Calculated properties

Calculations on hexagonal Ta6PtAl2 (P-62m) with MACE-MPA-0 (machine-learned potential) yield a cell volume per atom of 17 Å3/atom.
With r²SCAN+D3(BJ), we obtain for trigonal NbW3SSe7 (P3m1) (at 4.5 GPa) a density of states within about 0.4 eV of the Fermi energy of 0.209 states/eV per atom.
Calculations on hexagonal Pb3S2Te (P6_3mc) with DFT (PBEsol) (remark: doubtful: the cell is unstable against strain in DFT) yield an elastic tensor component C11 of 36.96 GPa, an elastic tensor component C12 of 39.66 GPa, an elastic tensor component C13 of 30.83 GPa, an elastic tensor component C33 of 31.43 GPa and an elastic tensor component C44 of 4.94 GPa.
Calculations on trigonal VMo2TaS8 (P3m1) with r²SCAN+rVV10 yield a magnetization M of 0.1 μB/atom.
Calculations on tetragonal MnPtCu2 (P4/mmm) (at 2.5 GPa) with DFT (PBEsol) yield a cell volume per atom of 13 Å3/atom.
Calculations on orthorhombic Ta3NbRu3Co (Amm2) (+3% shear strain between [100] and [001]) with MS-PBEl (remark: doubtful: the average over energy may be far from the value at the Fermi level itself, and can even change the other way) yield a density of states within about 0.2 eV of the Fermi energy of 0.834 states/eV per atom.
Measurements on CoLa2MnO6 (P21/c) find a saturation moment per atom of 0.568 μB (powder, 5 K, vibrating-sample magnetometry at 5 T). With WC, we obtain for rhombohedral CoLa2MnO6 a magnetization M of 0.6 μB/atom.
Measurements on unstrained Mn2CoGe (F-43m) find a saturation moment per atom of 0.7475 μB (polycrystal, 5 K, SQUID). Calculations on tetragonal Mn2CoGe (P4/mmm) (-1.5% biaxial strain in the (001) plane) with DFT-LDA yield a magnetization M of 1.3 μB/atom.
Calculations on rhombohedral BiFeO3 (+3.6% shear strain between [1-100] and [11-20]) with HSE06 hybrid DFT yield a mean nearest-neighbour (NN) spacing of 1.998 angstrom, a minimum first-shell distance around Fe of 1.938 angstrom and a longest center-to-vertex distance in the Fe coordination polyhedron of 2.170 angstrom.
Calculations on tetragonal Mn2FePtPd2 (P4mm) with LDA+SOC (remark: not the ground state) yield a density of states within about 0.2 eV of the Fermi energy of 0.780 states/eV per atom, a largest local magnetic moment (spin contribution) of 3.604 Bohr magnetons and a max. abs. orbital moment on a single atom of 0.062 Bohr magnetons.
With HSE06 hybrid DFT, we obtain for Ag7Cu3 (C2/m) (remark: doubtful: it includes the strain energy of another functional's geometry) a formation enthalpy of 0.0 eV atom⁻¹.
Calculations on monoclinic LaAg2Zn (C2/c) with HSE06 hybrid DFT yield a density of states within about 0.2 eV of the Fermi energy of 0.386 states/eV per atom.
With r2SCAN meta-GGA, we obtain for tetragonal BaFeMnP2 (I-4m2) (remark: doubtful: this method may have relaxed the cell to another structure than the given one) a cell volume per atom of 20 Å3/atom.
Calculations on rhombohedral Sc8ZrN6 (R-3) with r2SCAN meta-GGA yield a cell volume per atom of 14 Å3/atom.
With rVV10, we obtain for triclinic C6H4ClP3 (P-1) a density of 1.707 g/cc, a mean nearest-neighbour (NN) spacing of 1.324 angstrom, a lattice parameter a of 6.863 angstrom, a lattice parameter b of 7.908 angstrom, a c-axis lattice parameter of 8.775 angstrom and an average first-shell bond length around the P site of 1.769 angstrom.
With rev-vdW-DF2, we obtain for monoclinic Ga2SeS (P2_1/m) an average electron effective mass of 0.14 m₀.
With PET-OMat-S (machine-learned potential), we obtain for orthorhombic Rb3KNa2Li2Te4 (Fmm2) a cell volume per atom of 35 Å3/atom.
With r2SCAN meta-GGA, we obtain for tetragonal NiCu6Zn (P4/mmm) (-0.75% biaxial strain in the (001) plane) a lattice parameter a of 5.047 angstrom, a c-axis lattice parameter of 3.610 angstrom, a density of 9.125 g/cc, a mean nearest-neighbour (NN) spacing of 2.505 angstrom, a minimum first-shell distance around Ni of 2.520 angstrom and a longest center-to-vertex distance in the Ni coordination polyhedron of 2.524 angstrom.
Calculations on tetragonal CoNiP (P4/nmm) (+3% biaxial strain in the (100) plane) with DFT (PBEsol) (remark: doubtful: the average over energy may be far from the value at the Fermi level itself, and can even change the other way) yield a density of states within about 0.2 eV of the Fermi energy of 0.246 states/eV per atom.
With HSE06 hybrid DFT, we obtain for monoclinic Ca2Pt2GaSn3 (Cm) (at 0.5 GPa) a density of states within about 0.2 eV of the Fermi energy of 0.281 states/eV per atom.
With r2SCAN meta-GGA, we obtain for triclinic CuV2O6 (P-1) a magnetization M of 0.1 μB/atom.
Calculations on tetragonal TiTa4Fe5 (P4/mmm) with PET-OMat-S (machine-learned potential) yield a Hill-averaged shear modulus GH of 64.18 GPa, a Young's modulus E in the Hill approximation of 173.8 GPa, an elastic tensor component C11 of 282.4 GPa, an elastic tensor component C12 of 152.4 GPa, an elastic tensor component C13 of 155.4 GPa and an elastic tensor component C33 of 294.5 GPa.
Calculations on triclinic C22H18O2 (P-1) (at 1 GPa) with rVV10 (remark: doubtful: the result may have an error that comes from the set-up or the analysis) yield a longest center-to-vertex distance in the C coordination polyhedron of 1.520 angstrom.
With GAM, we obtain for tetragonal CuCd2ScTe4 (I-42m) a Debye temperature from elastic constants of 159.3 K.
With r2SCAN meta-GGA, we obtain for Zn2SbTi3O8 (R-3m) (on the lattice of Zn2SbNi3O8) a density of states within about 0.4 eV of the Fermi energy of 0.410 states/eV per atom, a Hill-averaged shear modulus GH of 43.47 GPa, a Young's modulus E in the Hill approximation of 123.0 GPa, an elastic tensor component C11 of 274.5 GPa, an elastic tensor component C12 of 185.5 GPa and an elastic tensor component C13 of 233.3 GPa.
With DFT-LDA, we obtain for orthorhombic TlInCdGeS4 (I222) an average electron effective mass of 0.38 m₀.
With PBEsol+D3(BJ), we obtain for tetragonal ZnGaAlS4 (I-4) (-2.4% biaxial strain in the (001) plane) (remark: doubtful) a hole conductivity effective mass (directional harmonic mean) of 0.551 m₀.
With PBEsol+D3(BJ), we obtain for hexagonal ZnIn2S4 (P6_3mc) (remark: doubtful: it includes the strain energy of another functional's geometry) a formation enthalpy of -0.7 eV atom⁻¹.
Calculations on Ga4NP2As (Cm) with SCAN yield a calculated bandgap energy of 0.0 eV.
Calculations on orthorhombic K4Cu2AsSb (Amm2) with DFT-LDA yield a calculated bandgap energy of 0.9 eV.
With r2SCAN meta-GGA, we obtain for orthorhombic HfTiV2N4 (Pmm2) (+1.6% uniaxial strain along [001]) a calculated bandgap energy of 0.0 eV.
Calculations on orthorhombic Ba4GeTeIBr (Imma) (Imma order with 100% unlike pairs) with vdW-DF2 yield a cell volume per atom of 46 Å3/atom.